Computed values

Calculations on BaCa<sub>4</sub>Cd (space group P4/mmm, no. 123) (+3% biaxial strain in the (001) plane) with AM05 yield a density of states within about 0.2 eV of the Fermi level of 1.004 states/eV per atom and a mean in-plane stress, positive in tension of 0.642 GPa. With PBEsol, we obtain for IrPtCu<sub>2</sub> (space group P4mm, no. 99) a density of states within about 0.2 eV of the Fermi level of 0.984 states/eV per atom, a mean Fermi velocity of 3.219 10⁵ m/s, a shear modulus (Hill average) of 92.10 GPa, a Young's modulus (Hill average) of 244.4 GPa, an elastic constant C11 of 392.8 GPa and an elastic constant C12 of 153.9 GPa. With r2SCAN, we obtain for YLuCu<sub>2</sub>Te<sub>4</sub> (space group P2/m, no. 10) an energy of formation of -1.0 eV/atom. Calculations on BaAu2SnTe2Se2 (space group C2) with B1WC yield a volume of 31 Å³/atom. With r²SCAN+SOC, we obtain for Ga4PAs2Sb (space group R3m) an energy of formation of -0.4 eV/atom. Calculations on Sr<sub>3</sub>PbSe<sub>4</sub> (space group P4/mmm, no. 123) (-1% biaxial strain in the (001) plane) with SevenNet-0+D3(BJ) (machine-learned potential) yield an energy relative to the unstrained cell of 2.124 meV/atom and a mean in-plane stress, positive in tension of -1.179 GPa. Calculations on K6O2Te (space group P-31m) (on the lattice of K6O2Se) with r2SCAN yield a lowest optical phonon at the zone centre (negative if imaginary) of -30.42 cm⁻¹. With LDA, we obtain for Sc<sub>2</sub>InO (space group R-3m, no. 166) (remark: doubtful: it includes the strain energy of another functional's geometry) an energy of formation of -1.9 eV/atom. Calculations on wurtzite CdS (space group P6<sub>3</sub>mc, no. 186) (+1.5% biaxial strain in the (0001) plane) with r2SCAN yield a strain normal to the (0001) plane of -1.459 %. With BLYP, we obtain for NaBaScWO<sub>6</sub> (space group F-43m, no. 216) (remark: doubtful: it includes the strain energy of another functional's geometry) an energy of formation of -2.8 eV/atom. With r2SCAN, we obtain for Ti<sub>3</sub>NbC<sub>4</sub> (space group R-3m, no. 166) a phonon-limited resistivity at 300 K of 21 μΩ cm. Calculations on Cd2HgS2Te (space group P3m1) with PBEsol yield a shear modulus (Hill average) of 14.81 GPa, a Young's modulus (Hill average) of 40.55 GPa, an elastic constant C11 of 76.00 GPa, an elastic constant C12 of 41.24 GPa, an elastic constant C13 of 36.32 GPa and an elastic constant C33 of 84.95 GPa. With r2SCAN, we obtain for YAlO<sub>3</sub> (space group R32, no. 155) (remark: doubtful) a hole mass (harmonic mean over directions) of 1.710 m_e. Calculations on Sc<sub>2</sub>InAl<sub>2</sub>N<sub>5</sub> (space group R-3m, no. 166) (-3.6% biaxial strain in the (0001) plane, other dimensions held) with r2SCAN yield a mean distance to the nearest neighbour of 2.100 Å, a shortest distance from In to its first shell of neighbours of 2.247 Å and a longest distance from In to its first shell of neighbours of 2.247 Å. Calculations on TiRhBi (space group F-43m) with LDA yield an energy of formation of -0.6 eV/atom. With PBEsol, we obtain for In<sub>5</sub>As<sub>3</sub>Sb<sub>2</sub> (space group I-4m2, no. 119) a lowest optical phonon at the zone centre (negative if imaginary) of 32.29 cm⁻¹, a mean lattice thermal conductivity at 300 K of 8.549 W/(m K), a lattice thermal conductivity across the c axis at 300 K of 9.721 W/(m K) and a mean lattice thermal conductivity at 300 K with a single isotope of each element of 8.570 W/(m K). With LDA, we obtain for Nb<sub>3</sub>CuN (space group Pm-3m, no. 221) an energy of formation of -0.5 eV/atom. With PET-OMat-S (machine-learned potential), we obtain for Lu<sub>3</sub>GaAlN<sub>5</sub> (space group I4mm, no. 107) a lowest optical phonon at the zone centre (negative if imaginary) of -233.1 cm⁻¹. With rVV10, we obtain for InGaI<sub>6</sub> (space group C2, no. 5) (remark: without LO-TO splitting) a top optical phonon of 161 cm-1. Calculations on Ta<sub>3</sub>TiW<sub>4</sub> (space group P4/mmm, no. 123) with PBEsol yield a density of states within about 0.2 eV of the Fermi level of 0.946 states/eV per atom, a shear modulus (Hill average) of 68.93 GPa, a Young's modulus (Hill average) of 189.1 GPa, an elastic constant C11 of 354.9 GPa, an elastic constant C12 of 190.4 GPa and an elastic constant C13 of 194.3 GPa. Calculations on cubic spinel Zn<sub>2</sub>GeO<sub>4</sub> with r2SCAN yield a lowest optical phonon at the zone centre (negative if imaginary) of 104.0 cm⁻¹, a mean lattice thermal conductivity at 300 K of 11.44 W/(m K) and a mean lattice thermal conductivity at 300 K with a single isotope of each element of 11.71 W/(m K). Calculations on LaHg<sub>3</sub>Al (space group I4mm, no. 107) (+1% biaxial strain in the (001) plane, other dimensions held) with r2SCAN (remark: without LO-TO splitting) yield a top optical phonon of 286 cm-1. Calculations on Nb<sub>2</sub>FePtSn<sub>2</sub> (space group I-42d, no. 122) with r²SCAN+rVV10 yield a hole mass (harmonic mean over directions) of 1.072 m_e. With r2SCAN, we obtain for BaNiBiO<sub>6</sub> (space group P312, no. 149) a net moment of 0.1 μB/atom. With HSE06, we obtain for defect stannite ZnGa<sub>2</sub>Se<sub>4</sub> a calculated smallest direct gap of 2.098 eV. Measurements on it find a band gap of 2.32 eV (defective stannite, single crystal, 298 K, optical absorption). With PET-OMat-S+D3(BJ) (machine-learned potential), we obtain for B2 KH (remark: without LO-TO splitting) a top optical phonon of 449 cm-1. Calculations on CoVO<sub>3</sub> (space group Cmcm, no. 63) with MVS yield a net moment of 0.8 μB/atom. With r2SCAN, we obtain for Ba3B2Ti3O12 (space group P-62m) (+1.6% biaxial strain in the (0001) plane, other dimensions held) (remark: without LO-TO splitting) a top optical phonon of 1286 cm-1. With PET-MAD-S 1.6 (machine-learned potential), we obtain for CdZn<sub>3</sub>W<sub>4</sub>O<sub>16</sub> (space group P2, no. 3) (+1% biaxial strain in the (100) plane) an energy relative to the unstrained cell of 1.328 meV/atom and a mean in-plane stress, positive in tension of 1.782 GPa. Calculations on Hf<sub>3</sub>TiN (space group Pm-3m, no. 221) with SevenNet-0 (machine-learned potential) (remark: without LO-TO splitting) yield a top optical phonon of 439 cm-1. With PET-OMAD-S (machine-learned potential), we obtain for TaZrMoP<sub>3</sub> (space group R3, no. 146) (remark: without LO-TO splitting) a top optical phonon of 403 cm-1. Calculations on Sr<sub>2</sub>ZnO<sub>2</sub>I<sub>2</sub> (space group C2/m, no. 12) with PBEsol yield a bulk modulus of 36 GPa.